crystal; space group; system; theory; result; lab value
MoTeSe; No. 164; -; r²SCAN+rVV10; "volumetric mass density 7.25 g/cm³; energy above the convex hull of competing phases 29 meV/atom; cohesive energy 4.24 eV/atom"; -
HfTi2O; No. 15; -; r²SCAN; ΔHf -1.47 eV/atom; -
LuNiSi2; No. 63; -; r²SCAN; "majority-minus-minority spin polarisation of the current 0.00 %; minimum plasma frequency over all directions 4.01 eV; plasma frequency maximized over polarization directions 5.28 eV; electron mean free path–resistivity product λρ_0 14.6 10⁻¹⁶ Ω m²; ρλ along the best axis 12.5 10⁻¹⁶ Ω m²; ρλ along the worst axis 20.1 10⁻¹⁶ Ω m²"; -
SrCo2In9; No. 191; -; linear response in r²SCAN; λep 0.17; -
Sr3Lu4O9; No. 146; -; r²SCAN; "shear modulus 57 GPa; Young's modulus 150 GPa"; -
Cs2TeS2; Cmc21; -; r²SCAN, of the electrons alone, at long wavelengths; "n_max − n_min 0.427; n 2.172"; -
CdAsP; No. 33; -; r²SCAN; magnetization M 0.00 μB per atom; -
ZnAl2GeN4; I-42m; -; HSE06; highest principal lattice thermal conductivity at 300 K from the Peierls–Boltzmann equation with the HSE06 hybrid functional 83.40 W/mK; -
Cd3BeTe4; P-43m; -; Boltzmann equation in r²SCAN+rVV10; "κL,max/κL,min at 300 K (r2SCAN, BTE) 1.00; lattice thermal conductivity along the least conductive direction at 300 K (BTE, r2SCAN) 4.49 W/mK; mean phonon Γ/ω (r2SCAN+vdW, 300 K) 1.2 %; isotropic average of the lattice thermal conductivity tensor at 300 K (Boltzmann transport, r2SCAN meta-GGA) 4.49 W/mK"; -
SiSe; No. 62; -; r²SCAN, of the electrons alone, at long wavelengths; "n_max − n_min 0.413; n 3.879"; -
La3ZnO; No. 74; -; r²SCAN; "shear modulus 24 GPa; Young's modulus 64 GPa"; -
Y3Cu2Ge4; No. 12; -; r²SCAN; "volumetric mass density 6.42 g/cm³; energy above the convex hull of competing phases -11 meV/atom; cohesive energy 4.73 eV/atom; N(EF) 0.38 per eV per atom"; -
Na8Cd(301); No. 139; -; r²SCAN+rVV10; work function Φ 2.97 eV; -
K2BaO2; P-3m1; (0001) surface; r²SCAN+rVV10; valence band maximum below the vacuum level 1.52 eV; -
V3O7; No. 15; -; an independent-particle absorption spectrum (r²SCAN+U); theoretical maximum solar cell efficiency for a film 100 nm thick 4.9 %; -
AgMgGaTe3; Cm; -; G0W0 with spin-orbit coupling; calculated band gap Eg 1.23 eV; -
Ba3V2O3S4; No. 173; -; r²SCAN+rVV10; bulk modulus K 53 GPa; -
Hf4AlC3; P63/mmc; -; r²SCAN; "shear modulus 144 GPa; Young's modulus 340 GPa"; -
Y3Pd3Ga8; No. 71; -; r²SCAN; ΔHf -0.78 eV/atom; -
ordered In0.25Al0.75N; No. 8; -; HSE06 with spin-orbit coupling where it matters, at 300 K; hole density-of-states effective mass (HSE06) 3.30 m0; -
Lu2O2S; No. 164; -; an optimally tuned hybrid with spin-orbit coupling; calculated band gap Eg 4.91 eV; optical gap 4.48 eV (at an unstated temperature, by diffuse reflectance, on a powder)
Sr3TiNb4O15(11-1); No. 7; -; r²SCAN; specific surface energy 1.07 J/m2; -
MgZnS2; P-4m2; -; HSE06; "phonon thermal conductivity along a at 300 K from the BTE with HSE06 force constants 18.72 W/mK; bb component of the lattice thermal conductivity tensor at 300 K (BTE with HSE06 force constants) 18.72 W/mK; c-axis κl at T = 300 K obtained by solving the BTE at the HSE06 level 14.92 W/mK; thermal-conductivity-weighted median phonon mean free path at 300 K from HSE06 BTE calculations 90.5 nm; orientation-averaged phonon thermal conductivity at 300 K excluding phonon-isotope scattering (BTE with the HSE06 hybrid functional) 18.40 W/mK; Γ_4ph/Γ_total of heat-carrying modes (300 K, BTE, HSE06) 9.3 %"; -
fluorite ThO2; -; -; HSE06; ΔHf -4.03 eV/atom; formation enthalpy -1231 kJ/mol (fluorite, 298 K)